Computed values

At the PBE+U level, RbCoTiF7 (Cmcm, No. 63) shows a maximum site-projected spin moment of 2.790 μB.
According to DFT-r2SCAN, Ag2Zr2CrF14 (C2, No. 5) has a maximum site-projected spin moment of 2.860 μB.
At the PBE+U level, Ca2FeTaO6 (P21/m) shows a maximum site-projected spin moment of 4.280 μB.
In the lab, CrN (phase not stated) shows an ordered moment of 2.4 μB (for Cr, 77 K). At the DFT (LDA) level, CrN (I4/mmm, No. 139) shows a maximum site-projected spin moment of 2.024 μB.
In the lab, unstrained FeF3 (rhombohedral, R-3c) shows an ordered moment of 4.45 μB (for Fe, neutron diffraction). According to HSE03, rhombohedral FeF3 (-1.5% (0001) biaxial strain) has a maximum site-projected spin moment of 4.130 μB.
At the DFT-r2SCAN level, Rb6Mn2O5 (C2/m, No. 12) shows a maximum site-projected spin moment of 4.250 μB.
At the PBE+U level, Sr4V2O7 (Cmce, No. 64) shows a maximum site-projected spin moment of 1.850 μB.
According to DFT-HSE06, VSe (Cmcm, No. 63) has a maximum site-projected spin moment of 2.369 μB.
According to HSE03, scheelite-type SmAsO4 (uniaxially strained by -3.6% along [100]) has a maximum site-projected spin moment of 4.884 μB.
At the DFT-PBEsol level, CoSbO4 (I-4m2, No. 119) (-0.8% (100) biaxial strain) (remark: doubtful) shows a maximum site-projected spin moment of 0.912 μB.
In experiments on FeCl3 (R-3) at ambient pressure, the ordered moment is 4.3 μB (for Fe, 4.2 K, neutron diffraction). At the DFT-PBEsol level, FeCl3 (Pm-3m, No. 221) (under 8 GPa) shows a maximum site-projected spin moment of 3.393 μB.
At the DFT-PBEsol level, an ultrathin sheet of MnTiCl6 (biaxial strain ε∥ = -2.4%) shows a maximum site-projected spin moment of 4.154 μB, an energy relative to the unstrained structure of 6.290 meV/atom and an average in-plane stress σ2D (+ tensile, − compressive) of -0.779 N/m.
At the DFT-PBE level, K2Mn5Sn3 (I4/mmm, No. 139) shows a maximum site-projected spin moment of 3.590 μB.
At the DFT-r2SCAN level, FeB2N3 (R32, No. 155) (-2.4% (0001) biaxial strain) shows a maximum site-projected spin moment of 0.673 μB.
At the PBE+U level, ScV3CdO8 (Cmc21, No. 36) shows a maximum site-projected spin moment of 1.860 μB.
At the DFT-PBEsol level, BaFe2SnO6 (R3) shows a maximum site-projected spin moment of 3.667 μB.